Calculated properties

Task: estimate the r2SCAN meta-GGA result for In3B2Sb5 [I-4m2].
Answer: formation energy 0.2 eV/atom

Task: estimate the MS2 result for Cu2C2N2TeSe [P3m1] (remark: doubtful: it includes the strain energy of another functional's geometry).
Answer: formation energy 0.4 eV/atom

Task: estimate the AM05+SOC result for Ca2MnMoO6 [I4/m] (remark: doubtful).
Answer: net magnetic moment 0.2 μB/atom

Task: estimate the DFT (PBEsol) result for Al4Si2SeS [P1].
Answer: volume 22 Å³/atom

Task: estimate the DFT (PBEsol) result for Sr3SnSe [Pm-3m].
Answer: volume 38 Å³/atom

Q: What does HSE06 hybrid DFT give for Y2PbSi [Amm2] (remark: doubtful: it includes the strain energy of another functional's geometry)?
A: The formation energy is -0.7 eV/atom.

Q: What does r2SCAN meta-GGA give for TiRu2MoN4 [P-3m1]?
A: The lattice constant a is 2.889 Å, the lattice constant c is 11.03 Å, the density is 8.376 g/cm³, the mean distance to the nearest neighbour is 2.120 Å, the shortest distance from Mo to its first shell of neighbours is 2.151 Å and the longest distance from Mo to its first shell of neighbours is 2.151 Å.

Q: What does r2SCAN+rVV10 give for TlCrO2Cl2 [Pmm2] (spins alternating (100) planes)?
A: The volume is 18 Å³/atom.

Q: What does PET-MAD-S 1.6 (machine-learned potential) give for Li8SnGeO8 [Amm2] (shear strain of +3% between the [010] and [001] directions)?
A: The energy relative to the unstrained cell is 1.104 meV/atom and the shear stress is 1.227 GPa.

Q: What does r2SCAN meta-GGA give for Ba4Au2BiP [Pmmm]?
A: The mean electron effective mass is 0.20 m_e.

Q: What does mBJ give for cubic potassium tantalum oxide (shear strain of +2.25% between the [110] and [001] directions)?
A: The calculated smallest direct gap is 4.166 eV.
Experimentally, unstrained KTaO3 (Pm-3m) has a smallest direct gap of 4.35 eV (single crystal, spectroscopic ellipsometry).

Q: What does optB88-vdW give for Ga2BN2Sb [P3m1] (at the lattice parameters of Al2BN2Sb)?
A: The density of states within about 0.4 eV of the Fermi level is 0.107 states/eV per atom.

Task: estimate the HSE06 hybrid DFT result for InAl2GaP3Sb [Ima2].
Answer: formation energy -0.4 eV/atom

Q: What does vdW-DF2 give for MgAuP [P63/mmc] (external pressure of 4 GPa)?
A: The volume is 19 Å³/atom.

Q: What does rev-vdW-DF2 give for HfNbPtS6 [P3m1] (uniaxially strained by +2% along [11-20], zero transverse strain)?
A: The reflectance at 589 nm is 42.88 %, the refractive index at 589 nm is 4.050, the extinction coefficient at 589 nm is 1.691, the refractive index at 193 nm is 2.051 and the extinction coefficient at 193 nm is 1.661.

Q: What does LDA (VWN) give for PdCo2Pt5Ni2 [P2/m]?
A: The density of states within about 0.2 eV of the Fermi level is 1.259 states/eV per atom, the spin polarisation near the Fermi level is -40.60 % and the largest spin moment on one atom is 1.857 μB.

Q: What does HSE06+D3(BJ) give for C18H18Cl2N2O2 [P-1] (-3% biaxial strain in the (010) plane)?
A: The calculated smallest direct gap is 3.858 eV and the hole mass (harmonic mean over directions) is 2.862 m_e.

Q: What does r2SCAN+rVV10 give for MnNiV2O7 [C2] (-1.5% uniaxial strain along [001]) (remark: not the ground state)?
A: The net magnetic moment is 0.6 μB/atom.

Task: estimate the WC result for CsNa2NbO4 [I-42m].
Answer: mean electron effective mass 0.62 m_e

Task: estimate the HSE06+D3(BJ) result for cinnabar-type mercuric selenide [P3221] (shear strain of +2.4% between the [11-20] and [1-100] directions).
Answer: calculated band gap 1.4 eV
In experiments on unstrained HgSe (F-43m), the band gap is 0.0 eV (zero-gap material).

Task: estimate the r2SCAN meta-GGA result for YbPt3B2 [P6/mmm] (remark: doubtful: two programs disagree under PBEsol).
Answer: volume 14 Å³/atom

Task: estimate the GAM result for LiGaGeSe4 [I-4].
Answer: volume 27 Å³/atom

Q: What does HSE06 hybrid DFT give for CaPd2SiP [I4mm]?
A: The calculated band gap is 0.0 eV.

Q: What does Stillinger-Weber (force field) give for Cd2Zn5S7 [R3m] (remark: without LO-TO splitting)?
A: The highest zone-center phonon frequency is 460 cm-1.